Simulation summary

crystal, space group, case, theory, remark, valence band maximum below the vacuum level [eV], experiment
Mg₆SeTe₅(10-10), P-3m1, 7.1 Å thin film, GGA-PBEsol, -, 4.22, -
KCu3S2, C2/m, "(100) surface, 19.8 Å film", BLYP, -, 3.04, -
In₂SeS, P-3m1, "2D form, number of layers: 1", r2SCAN+D4, doubtful, 6.51, -
K2Au2GeSe4, -, "(010) film, about 10 Å thick (on the ordered crystal's own axes), with S for the outermost Se", GGA-PBE, -, 5.12, -
YSc₄N₅(1 0 0), C2/m, 18.8 Å thin film, rev-vdW-DF2, -, 4.10, -
KMgSb(1 0 0), P4/nmm, 19.4 Å thin film, GGA-PBE, -, 3.64, -
Al2BP3, I-4m2, "(100) surface, 7.2 Å film", HSE06@PBE, -, 5.53, -
Sb2Te3, R-3m, "sheet, 2 layers", LDA, -, 4.89, -
Sb₄Se₃Te₃, -, 2D form, r²SCAN, -, 5.18, -
Cd₂PI(11-20), P3m1, 6.5 Å thin film, GGA-PBE, -, 5.30, -
CsNa₃O₂(1 0 0), C2/m, 13.4 Å thin film, LDA, -, 2.68, -
indium(III) nitride, -, "(10-10)-cut slab, ~12 Å thick", GGA-PBE, -, 5.08, -
ScGe2SbSe5, -, sheet, BLYP, doubtful, 6.08, -
NaLaCd₄P₄(1 0 0), P2/m, 21.0 Å thin film, HSE06@PBE, -, 4.58, -
Zn₂SeS(1 0 0), Pmn2₁, 5.8 Å thin film, GGA-PBE, -, 6.11, -
Mo₄Se₅STe₂, -, 2D form, LAK, doubtful, 5.26, -
In6PN5, P31m, "(10-10) surface, 5.5 Å film", HSE, -, 5.50, -
ThOS, P4/nmm, "(100) surface, 9.8 Å film", r²SCAN, -, 5.11, -
KAuS(1 0 0), Cmcm, 15.7 Å thin film, GGA-PBEsol, -, 4.39, -
HfTiS₆, Pm, "2D form, thickness of 2 layers", r2SCAN+rVV10, doubtful, 6.09, -
aluminum nitride(0 0 1), Fm-3m, 10.1 Å thin film, GGA-PBE, -, 4.81, "AlN (P63mc): ionisation energy = 9.5 eV (air-exposed epitaxial film, unchanged after sputter and anneal, synchrotron ARUPS)"
Be₃ZnSTeSe₂(0 1 0), Cm, 3.8 Å thin film, HSE06@PBE, -, 6.08, -
Ga₂AsSb, -, "(11-20)-cut slab, approx. thickness: 8 Å, orientation: {110} (parent cubic basis), substitution: P for outermost As", GGA-PBEsol, -, 4.82, -
LiNbO3-type lithium tantalate(11-20), -, 7.7 Å thin film, GGA-PBEsol, -, 7.03, -
Cr₄S₃OBr₄, -, 2D form, LDA, doubtful, 5.37, -
zirconium titanate(0 1 0), P2₁/m, 3.8 Å thin film, HSEsol, -, 8.70, -
wurtzite cadmium selenide(11-20), -, 6.5 Å thin film, GGA-PBE, -, 5.80, CdSe (P63mc): ionisation energy = 6.6 eV (photoemission threshold)
AlBN₂, -, "(11-20)-cut slab, ~7 Å thick", PBE+D3(BJ), -, 4.96, -
In₂GaAl₂Sb₅(1 0 0), Imm2, 6.8 Å thin film, GGA-PBE, -, 4.77, -
beta-GaAlO₃(0 0 1), -, 16.7 Å thin film, GGA-PBE, -, 6.78, -
InGaO3, R-3, "(10-11) surface, 8.6 Å film", r²SCAN, -, 6.72, -
ScGaO₃(1 0 0), C2/m, 6.3 Å thin film, GGA-PBEsol, -, 6.66, -